{"formula": "orthorhombic ordered Mg0.25Cd0.75O", "sg": "Amm2, no. 38", "xc": "DFT (LDA)", "remark": "doubtful: it includes the strain energy of another functional's geometry", "energy of formation [eV/atom]": -1.6}
{"formula": "WP2", "sg": "C2/m", "case": "(100) surface, 14.9 Å film", "xc": "DFT-PBE", "surface energy [J/m2]": 1.5}
{"formula": "monoclinic ordered WS1.5Se0.5", "sg": "P2/m, no. 10", "case": "freestanding sheet, layer count 2", "xc": "rev-vdW-DF2", "ionization energy [eV]": 5.1}
{"formula": "W2MoS3Se3", "sg": "Cm", "xc": "vdW-DF-cx", "computed smallest direct gap [eV]": 1.515}
{"formula": "rhombohedral Mg2TiSiO6", "sg": "R3, no. 146", "case": "substitutional bismuth on the titanium site, 1 out of 4", "xc": "DFT-PBEsol", "remark": "doubtful", "substitution energy [eV]": 7.7}
{"formula": "Cu2Ga2SSe3", "sg": "C2", "case": "neutral S vacancy, 32-atom cell", "xc": "DFT-PBE", "mean outward shift of the defect site's first shell of neighbours [Å]": 0.143, "largest shift of a host atom [Å]": 0.755}
{"formula": "monoclinic In3AlGaN5", "sg": "Cm, no. 8", "xc": "PET-OMAD-S (machine-learned potential)", "bulk modulus [GPa]": 150}
{"formula": "monoclinic ordered WSe1.5Te0.5", "sg": "C2/m, no. 12", "case": "freestanding sheet, layer count 2", "xc": "vdW-DF-cx", "electron affinity [eV]": 3.5}
{"formula": "orthorhombic Si2CGe", "sg": "Pmn2_1, no. 31", "case": "substitutional boron on the carbon site, with 12.5% boron", "xc": "DFT-PBE", "lattice constant a [Å]": 3.417, "lattice constant b [Å]": 7.202, "lattice constant c [Å]": 4.992, "mean distance from the doped site to its 4 nearest neighbours [Å]": 2.015, "change in volume per atom [%]": 0.975}
{"formula": "monoclinic ZrO2", "sg": "P2_1/c, no. 14", "case": "(001) surface plane, 8.0 Å thick film", "xc": "DFT-PBE", "remark": "doubtful: the cells may differ in a second way, such as a distortion that only some of them made, so their differences needn't come from the stated change", "electron affinity [eV]": 3.2, "experimental value": "ZrO2 (phase not stated): electron affinity 2.5 eV"}
{"formula": "trigonal SnPtSSe3", "sg": "P3m1, no. 156", "case": "substitutional bismuth on the sulfur site, 1 out of 4", "xc": "PBE+D3(BJ)", "substitution energy [eV]": 1.4}
{"formula": "YInScAlN4", "sg": "Cm", "xc": "DFT-PBE", "static permittivity": 13}
{"formula": "monoclinic MgCd4ZnSe3S3", "sg": "Pm, no. 6", "xc": "DFT (LDA)", "mean distance from Se to its 4 nearest neighbours [Å]": 2.553, "mean distance from S to its 4 nearest neighbours [Å]": 2.470}
{"formula": "orthorhombic SeO3", "sg": "Pnma, no. 62", "xc": "DFT-PBE", "density [g/cm³]": 5.041, "mean distance to the nearest neighbour [Å]": 1.841, "lattice constant a [Å]": 4.955, "lattice constant b [Å]": 6.975, "lattice constant c [Å]": 4.840, "mean distance from Se to its 6 nearest neighbours [Å]": 1.851, "experimental value": "SeO3 (P-421c): density 3.44 g/cm³"}
{"formula": "tetragonal NbAs", "sg": "I4_1md, no. 109", "case": "(100) surface plane, 5.2 Å thick film", "xc": "DFT-PBE", "surface energy [J/m2]": 2.3}
{"formula": "willemite-II Si3N4", "case": "neutral silicon monovacancy, supercell of 28 atoms, under nitrogen-rich conditions", "xc": "MACE-MPA-0 (machine-learned potential)", "defect formation energy [eV]": 8.5}
{"formula": "Tl4H3F", "case": "freestanding sheet", "xc": "PET-MAD-S 1.6 (machine-learned potential)", "remark": "doubtful: the cell and its end members may not have kept one structure", "energy of mixing from TlF and TlH as such sheets [meV/atom]": 7.397}
{"formula": "hexagonal K3P", "sg": "P6_3/mmc, no. 194", "case": "(0001) surface plane, 20.3 Å thick film", "xc": "hybrid DFT (HSE06)", "ionization energy [eV]": 2.4}
{"formula": "B1 TaC", "case": "(001) surface plane, 11.2 Å thick film", "xc": "SCAN", "work function [eV]": 3.6, "experimental value": "work function 4.3 eV ((001) face, experiment quoted from Aizawa)"}
{"formula": "orthorhombic Mg2CdZnO4", "sg": "Pmm2, no. 25", "case": "substitutional boron on the zinc site, 1 out of 4", "xc": "r2SCAN+D4", "remark": "doubtful: it includes the strain energy of another functional's geometry", "substitution energy [eV]": 1.1}
{"formula": "tetragonal Sc3Pb", "sg": "I4/mmm, no. 139", "case": "(100) surface plane, 4.3 Å thick film", "xc": "DFT-PBEsol", "density of states within about 0.2 eV of the Fermi level [states/eV per atom]": 2.088}
{"formula": "orthorhombic W3GeSi5", "sg": "Fmm2, no. 42", "xc": "DFT-PBEsol", "remark": "doubtful", "density of states within about 0.2 eV of the Fermi level [states/eV per atom]": 0.097}
{"formula": "rutile-type IrO2", "case": "substitutional tungsten on the iridium site, 1 out of 8", "xc": "DFT (r2SCAN)", "remark": "doubtful", "substitution energy [eV]": -3.8}
{"formula": "tetragonal MoGeSi", "sg": "I4mm, no. 107", "xc": "PET-OMat-S (machine-learned potential)", "lowest optical phonon at the zone centre (negative if imaginary) [cm⁻¹]": 185.5}
{"formula": "monoclinic AgCuF4", "sg": "P2_1/c, no. 14", "case": "(001) surface plane, 5.7 Å thick film", "xc": "DFT-PBE", "mean distance to the nearest neighbour [Å]": 1.903, "distance between the film's outermost nuclei [Å]": 4.448, "shortest distance between two atoms [Å]": 1.840}
{"formula": "tetragonal HfZrGe2O8", "sg": "I-4, no. 82", "xc": "DFT-PBEsol", "mean electron mass [m_e]": 0.84}
{"formula": "Mo4S3Se2Te3", "sg": "P3m1", "case": "Sb substituting for Te (site 2 of 3), 1 in 9", "xc": "PBE+D3(BJ)", "lattice constant a [Å]": 3.286, "lattice constant c [Å]": 25.71, "mean distance from the doped site to its 3 nearest neighbours [Å]": 2.765, "change in volume per atom [%]": -0.546}
{"formula": "rock-salt LiBr", "case": "neutral bromine monovacancy, supercell of 54 atoms, under bromine-rich conditions", "xc": "PET-OMat-S (machine-learned potential)", "defect formation energy [eV]": 3.1}
{"formula": "Fe2CoPd", "sg": "P4/mmm", "xc": "DFT (LDA)", "net moment [μB/atom]": 1.9}
{"formula": "NbH", "sg": "I4/mmm", "xc": "WC", "density of states within about 0.2 eV of the Fermi level [states/eV per atom]": 0.533, "mean Fermi velocity [10⁵ m/s]": 4.749}
{"formula": "rock-salt PbTe", "sg": "Fm-3m, no. 225", "xc": "SevenNet-l3i5 (machine-learned potential)", "longitudinal speed of sound in a polycrystal [km/s]": 2.938, "transverse speed of sound in a polycrystal [km/s]": 1.651, "elastic Debye temperature [K]": 166.5, "experimental value": "longitudinal speed of sound 2910 m/s, or 2.91 km/s (300 K, ultrasonic pulse-echo), transverse speed of sound 1600 m/s, or 1.6 km/s (NaCl type), Debye temperature 136 K (from elastic constants, ultrasonic wave velocity)"}
{"formula": "monoclinic ZrTiN2O", "sg": "Cc, no. 9", "case": "(010) surface plane, 10.8 Å thick film", "xc": "MACE-MPA-0 (machine-learned potential)", "surface energy [J/m2]": 1.3}